Ta4V6GeSi [P-3m1], +1% biaxial strain in the (0001) plane | SCAN | N(E) within ~0.4 eV of EF: 1.058 states/eV per atom
C5H4O3 [P2_1/c], at 6 GPa | HSE06+D3 | lattice parameter along the a axis: 4.770 Å | cell parameter along the b axis: 5.440 Å | length of lattice vector c: 14.64 Å | density: 1.970 g/cm³ | nearest-neighbor distance averaged over all atoms: 1.138 Å | distance from carbon to the closest atom in its first coordination shell: 1.070 Å; vs measured: C5H4O3 (P21/c): a = 5.108, b = 5.854, c = 16.014 Å (120 K, X-ray diffraction, on the paper's own axes)
AlB2-type TiB2 [P6/mmm] | HSE06 | volume: 8.4 Å³/atom; vs measured: volume = 8.59 Å³/atom (diffraction)
MgZnO2 [P3m1], +3% uniaxial strain along [11-20], other dimensions held | PBEsol | E_strain: 6.088 meV per atom | uniaxial stress σ (positive in tension): 5.663 GPa
ZrTi2Se6 [C2/m], +2% biaxial strain in the (001) plane, other dimensions held | r²SCAN+D3(BJ) | E_strain: 4.606 meV per atom | direction-averaged in-plane stress σip (positive for tension): 1.708 GPa
Sc3GaAl2N6 [Cm] | BLYP | hole eff. mass (directional harmonic avg.): 0.630 m0
TaSiSe2 [P6_3/mmc] | HSE06 | stiffness matrix element C33: 204.8 GPa | stiffness matrix element C44: 16.91 GPa | Poisson's ratio from the Hill-averaged bulk and shear moduli: 0.277 | polycrystalline longitudinal sound velocity: 4.120 km/s | vt (polycrystal): 2.288 km/s | ΘD (elastic): 275.3 K
VMoB3 [Cmcm] | MACE-MPA-0 (machine-learned potential) | energy relative to the ordered C2/m structure: 49.09 meV per atom
ZrTaNb [P3m1] | PBEsol | density: 10.71 g/cm³ | nearest-neighbor distance averaged over all atoms: 2.846 Å | lattice parameter along the a axis: 4.704 Å | length of lattice vector c: 2.955 Å | ⟨dNN⟩ (Zr site, 14-fold coordination): 3.090 Å
CdZn5S5Se [P3m1] | PBEsol (remark: doubtful) | average electronic part of the relative permittivity: 6.302 | orientationally averaged refractive index in the long-wavelength limit: 2.510
Pd5Sn2 [P4/mmm] | HSE06 (remark: without LO-TO splitting) | highest-frequency Γ mode without LO–TO splitting: 216 cm^-1
Y3ScO6 [R-3], +2.25% biaxial strain in the (10-10) plane | r2SCAN (remark: doubtful) | hole eff. mass (directional harmonic avg.): 1.641 m0
MoCo3B2 [P6/mmm] | HSE06 | N(E) within ~0.2 eV of EF: 0.370 states/eV per atom
VNi2Si [P2_1/m], at 15 GPa | r2SCAN | computed E_gap: 0.00 eV
Na2Mo2O7 [P-1] | HSE06 | formation enthalpy: -2.00 eV/atom; vs measured: Na2Mo2O7 (Cmce): formation enthalpy = -2245.1 kJ/mol, or -2.1153 eV/atom (298 K)
SrCo2NiF8 [P2/m] | MACE-MPA-0 (machine-learned potential) (remark: not the ground state; doubtful) | VRH shear modulus G: 31.74 GPa | isotropic Young's modulus in the Voigt–Reuss–Hill (VRH) scheme: 84.13 GPa | Poisson's ratio from the Hill-averaged bulk and shear moduli: 0.325 | polycrystalline longitudinal sound velocity: 5.438 km/s | vt (polycrystal): 2.766 km/s | ΘD (elastic): 384.0 K